Calculated properties

| compound | space group | case | expt. | functional | ionization energy [eV] |
|---|---|---|---|---|---|
| ZrS2 | R-3m | sheet, 2 layers | ZrS2 (P-3m1): ionisation energy = 6.9 eV (single crystal, (001) face, photoemission threshold) | HISS | 7.52 |